{"compound": "rhombohedral In2Pt3Te2", "space_group": "R-3m, #166", "method": "SevenNet-0 (machine-learned potential)", "lowest zone-centre optic mode frequency (negative when imaginary) [cm-1]": -61.71}
{"compound": "tetragonal LiRh2Zr", "space_group": "P4/mmm, #123", "method": "HSE06", "calculated E_gap [eV]": 0.00}
{"compound": "Zr6C2N", "space_group": "P-31m", "method": "r2SCAN+SOC", "density of states within about 0.2 eV of the Fermi energy [states/eV per atom]": 0.847}
{"compound": "Ti3Sn", "space_group": "P4/mmm", "method": "r²SCAN", "E_form [eV/atom]": -0.30}
{"compound": "hexagonal TaB2", "method": "PBEsol", "density of states within about 0.4 eV of the Fermi energy [states/eV per atom]": 0.326, "directionally averaged bare plasma frequency [eV]": 9.196, "ħω_p,ab [eV]": 9.091, "c-axis unscreened plasma energy [eV]": 9.405, "(ρλ)_avg over directions [10⁻¹⁶ Ω m²]": 5.736, "bulk resistivity × MFP, basal plane [10⁻¹⁶ Ω m²]": 5.801}
{"compound": "orthorhombic CrTe2", "space_group": "Cmcm, #63", "method": "optPBE-vdW", "volume per atom [Å3/atom]": 26.3}
{"compound": "tetragonal Pt3PdNb2Ti6", "space_group": "I4mm, #107", "method": "PBEsol+DMFT", "largest screened d-shell local moment in the paramagnetic phase [μB]": 0.241, "largest instantaneous d-shell moment m_inst [μB]": 1.763, "quasiparticle mass enhancement": 1.180}
{"compound": "orthorhombic Mg2BaSeS2", "space_group": "Immm, #71", "system": "+3% [001] uniaxial strain", "method": "r²SCAN", "lowest zone-centre optic mode frequency (negative when imaginary) [cm-1]": 50.58, "average ε∞": 4.819, "direction-averaged n(0)": 2.195}
{"compound": "MnP-type WP", "system": "-2% [100] uniaxial strain", "method": "LDA", "density of states within about 0.2 eV of the Fermi energy [states/eV per atom]": 0.408}
{"compound": "cubic AlMgPt6", "space_group": "Fm-3m, #225", "method": "HSE06", "volume per atom [Å3/atom]": 14.8}
{"compound": "rhombohedral SrLi2Ag2P2", "space_group": "R-3m, #166", "method": "revPBE0", "calculated minimum vertical band gap [eV]": 1.898}
{"compound": "hexagonal SnNi3", "system": "uniaxial strain ∥ [1-100]: +2.4%, transverse dimensions constant", "method": "vdW-DF-cx", "calculated E_gap [eV]": 0.00, "experiment": "unstrained SnNi3 (P63/mmc): band gap = 0 eV (metallic, no gap)"}
{"compound": "tetragonal Ga2ZnCuLa", "space_group": "I-4m2, #119", "method": "PBEsol", "density of states within about 0.2 eV of the Fermi energy [states/eV per atom]": 0.400, "modulus of rigidity (Hill average) [GPa]": 46.46, "E_VRH [GPa]": 118.9, "second-order elastic constant C11 [GPa]": 164.6, "second-order elastic constant C12 [GPa]": 40.25, "second-order elastic constant C13 [GPa]": 67.18}
{"compound": "orthorhombic LiNa2BrI2", "space_group": "Cmcm, #63", "method": "r2SCAN+D3(BJ)", "remark": "doubtful", "hole effective mass mh* harmonically averaged over directions [m₀]": 0.915}
{"compound": "hexagonal PbMn3", "space_group": "P6_3/mmc, #194", "method": "LDA", "density of states within about 0.2 eV of the Fermi energy [states/eV per atom]": 1.068, "spin polarization near the Fermi level [%]": -45.56, "maximum atom-resolved spin moment [μB]": 3.624}
{"compound": "monoclinic ordered Sc0.75Al0.25N", "space_group": "C2/m, #12", "method": "vdW-DF2", "volume per atom [Å3/atom]": 11.3}
{"compound": "orthorhombic TaHf3C4", "space_group": "Pmmm, #47", "method": "PBEsol", "electron-phonon resistivity at 300 K [μΩ-cm]": 13.9}
{"compound": "trigonal Cu3Te2", "space_group": "P-3m1, #164", "method": "LDA", "volume per atom [Å3/atom]": 18.7}
{"compound": "hexagonal BiSeBr", "space_group": "P6_3mc, #186", "method": "r2SCAN+D3(BJ)", "remark": "without LO-TO splitting", "maximum zone-center phonon frequency (no LO-TO splitting) [cm-1]": 192, "experiment": "BiSeBr (Pnma): highest zone-centre phonon = 180 cm⁻¹ (film, Raman)"}
{"compound": "monoclinic V2SrO6", "space_group": "C2/m, #12", "method": "HSE06", "calculated E_gap [eV]": 3.99}
{"compound": "rhombohedral LaCsTe2", "space_group": "R3m, #160", "method": "r²SCAN", "density [g cm⁻³]": 4.963, "nearest-neighbor distance averaged over all atoms [angstrom]": 3.408, "lattice parameter a [angstrom]": 4.746, "c [angstrom]": 27.12, "mean distance d_avg of the 6 nearest atoms from the La site [angstrom]": 3.263}
{"compound": "Ca3Ga2O6", "space_group": "I4/mmm", "method": "r²SCAN", "volume per atom [Å3/atom]": 12.2}
{"compound": "rhombohedral Al3GaSbAs3", "space_group": "R3m, #160", "system": "-2.4% [1-100] uniaxial strain", "method": "PBEsol", "lowest zone-centre optic mode frequency (negative when imaginary) [cm-1]": 41.38}
{"compound": "trigonal WTaSe2Te2", "space_group": "P3m1, #156", "method": "rev-vdW-DF2", "remark": "without LO-TO splitting", "maximum zone-center phonon frequency (no LO-TO splitting) [cm-1]": 262}